Within DFT (PBE), AgCrSSe in R3m (at 1.5 GPa) is found to have a change in volume of -2.018 %.
Within SevenNet-l3i5+D3(BJ) (machine-learned potential), ordered Hf0.75Zr0.25O2 in #1 (remark: without LO-TO splitting) is found to have a highest zone-center phonon of 744 cm-1.
Within revPBE, BiPb2NbO6 in #123 is found to have a density of states within about 0.2 eV of the Fermi level of 0.183 states/eV per atom.
Within Stillinger-Weber (force field), Cd4SSe2Te in #156 is found to have a shear modulus (Hill average) of 28.40 GPa, a Young's modulus (Hill average) of 71.83 GPa, an elastic constant C11 of 87.91 GPa, an elastic constant C12 of 32.33 GPa, an elastic constant C13 of 30.00 GPa and an elastic constant C33 of 97.87 GPa.
BaCaZr2O6 in #123 was studied in DFT (PBEsol) (remark: doubtful: it includes the strain energy of another functional's geometry), where its energy relative to the Imm2 structure equals 59.98 meV/atom.
c-ZrO2 was studied in DFT (PBE), where its volume equals 11.1 Å³/atom. Experiment gives it a volume of 11.34 Å³/atom (diffraction).
MgCd2O3 in #44 was studied in SevenNet-0 (machine-learned potential), where its volume equals 15.3 Å³/atom.
Ga5AlAs6 in #146 was studied in HSE06@PBE, where its calculated smallest direct gap equals 1.354 eV.
Within SevenNet-l3i5 (machine-learned potential), B6N5P in Cm is found to have a bulk modulus of 308 GPa.
CeRhCd2In3 in #115 was studied in PET-OMat-S (machine-learned potential), where its shear modulus (Hill average) equals 35.09 GPa, its Young's modulus (Hill average) equals 89.31 GPa, its elastic constant C11 equals 109.8 GPa, its elastic constant C12 equals 40.89 GPa, its elastic constant C13 equals 46.51 GPa and its elastic constant C33 equals 101.8 GPa.
Within PBE0, WMoSe2Te2 in #156 (biaxial ε_∥ = +0.75%, (0001) plane) is found to have a calculated band gap of 1.65 eV.
NiCu9 in #187 was studied in EAM (force field), where its volume equals 11.8 Å³/atom.